monoclinic indium monoselenide, two-dimensional (2D) nanosheet, number of layers: 1 by rev-vdW-DF2 => energy of cleavage 0.4 J/m^2
WCoAl (P3112), (0001) surface, 8.5 Å film by PBEsol => surface energy σ 2.2 J/m^2
Cd2ZnTe3 (I-4m2), Cu substituting for Zn, 1 in 5 by PBE (remark: doubtful) => total spin magnetic moment of the cell 0.250 μ_B, largest local spin magnetic moment μ_spin 0.064 μ_B
HfSnS₄ (No. 12) by LDA (remark: doubtful: it includes the strain energy of another functional's geometry) => E_form -1.0 eV/atom
Li₂HOI (No. 62), (001) facet, d_slab = 13.0 Å by r2SCAN => electron affinity χ 1.7 eV
Heusler Ni2MnSb (Fm-3m) by PBE => density of states within about 0.4 eV of the Fermi energy 0.587 states/eV per atom, spin polarization ratio near the Fermi energy -12.88 %, largest local spin magnetic moment μ_spin 3.601 μ_B
TlVO3 (Pbcm), (010) surface, 21.9 Å film by AM05 (remark: doubtful: it includes the strain energy of another functional's geometry) => surface energy σ 0.2 J/m^2
Zn₅HgS₄Se₂ (No. 8) by PBEsol => directionally averaged hole effective mass (harmonic mean) 0.262 m0, excess enthalpy over a mechanical mixture of Cm Hg₃S₂Se and Cm Zn₃S₂Se 4.080 meV atom⁻¹
PtPdNi₂ (No. 47), (110) facet, d_slab = 8.7 Å by PBE => average nearest-neighbor distance ⟨dNN⟩ 2.604 Å, film thickness (nucleus to nucleus) 6.616 Å, smallest interatomic separation 2.585 Å
WMoS₂Se₂ (No. 156) by GLLB-SC => computed largest eigenvalue gap in the neighborhood of the Fermi level 1.017 eV, computed energy gap between occupied and unoccupied states 1.017 eV [experiment: WMoS2Se2 (alloy, P63/mmc): optical gap = 1.74 eV (nanostructure, UV-Vis absorbance)]
PbZnO₂ (No. 11), (010) facet, d_slab = 9.2 Å by r2SCAN (remark: doubtful: the cells may differ in a second way, such as a distortion that only some of them made, so their differences needn't come from the stated change) => E_vac − E_VBM 5.5 eV
Sb₂O₂BrI (No. 99), two-dimensional (2D) nanosheet, number of layers: 1 by HSE06 (remark: doubtful) => electron affinity χ 5.0 eV
orthorhombic indium monosulfide (No. 58), (010) facet, d_slab = 5.3 Å by PBEsol => surface energy σ 0.6 J/m^2
TaSi₂C₃ (No. 156), neutral Ta vacancy defect (site 1 of 2), 48-site supercell, all Δμ = 0 relative to the elemental phases by PET-MAD-S 1.6 (machine-learned potential) => E_form 3.4 eV
SnGe₆Si (No. 156) by r2SCAN => lattice constant a 4.060 Å, c lattice constant 13.37 Å
Ge₄Si₃C (No. 8), (010) facet, d_slab = 7.5 Å by SCAN => density of states within about 0.2 eV of the Fermi energy 0.108 states/eV per atom
In₂GaAl₂P₅ (No. 160) by r²SCAN0 => computed energy gap 2.8 eV
half-Heusler yttrium platinum bismuthide, (110) facet, d_slab = 4.8 Å by PBEsol => electron affinity χ 3.5 eV
lautite (CuAsS), (010) facet, d_slab = 5.7 Å by r2SCAN => E_vac − E_VBM 5.1 eV
fluorite-type cobalt disilicide (No. 225) by PBEsol => lattice constant a 5.311 Å, ρ 5.103 g cm⁻³, average nearest-neighbor distance ⟨dNN⟩ 2.300 Å, avg. distance from Co to its 8 NNs 2.300 Å [experiment: a = 5.365 Å (fluorite, 298 K), density = 4.9 g/cm³ (cubic, 298 K)]
B2 YCu by r2SCAN => volume 21 Å3/atom
GaSn (No. 194), (101̄0) facet, d_slab = 3.8 Å by LDA => density of states within about 0.2 eV of the Fermi energy 0.652 states/eV per atom
Al₂Ge₂O₇ (No. 15), (001) facet, d_slab = 9.1 Å by r²SCAN+rVV10 (remark: doubtful: it includes the strain energy of another functional's geometry) => surface energy σ 1.5 J/m^2
Sc₂GaN₃ (No. 71), (010) facet, d_slab = 4.5 Å by PBE => computed lowest direct band-gap energy E_dir 1.453 eV
cubic aluminum phosphide, (110) facet, d_slab = 11.6 Å by revPBE+D3(BJ) => computed energy gap 1.3 eV [experiment: bulk AlP (sphalerite, F-43m): band gap = 2.5 eV (298 K)]
Co₂NiCu₂ (No. 71), (001) facet, d_slab = 18.6 Å by r2SCAN => work function 4.2 eV
ZnHgSeTe (R3m), (11-20) surface, 4.4 Å film by PBE => electron affinity χ 3.8 eV
C49 titanium disilicide, (100) facet, d_slab = 8.9 Å by SevenNet-0 (machine-learned potential) => surface energy σ 1.5 J/m^2
proustite (silver thioarsenite), P dopant on an As site, on 1 of 4 sublattice sites by PBEsol => ΔE_sub 0.0 eV
SiGe (P3m1), neutral Ge vacancy (site 4 of 4), 32-atom cell, Ge-rich by PBEsol => E_form 3.2 eV
beta-silicon nitride, (0001) facet, d_slab = 4.4 Å by PBE+D3(BJ) (remark: doubtful: it includes the strain energy of another functional's geometry) => surface energy σ 3.1 J/m^2 [experiment: Si3N4 (phase not stated): mean surface energy = 1.8 J/m² (clean powder surface)]
RuRh (No. 166) by PET-OMat-S (machine-learned potential) => volume 14 Å3/atom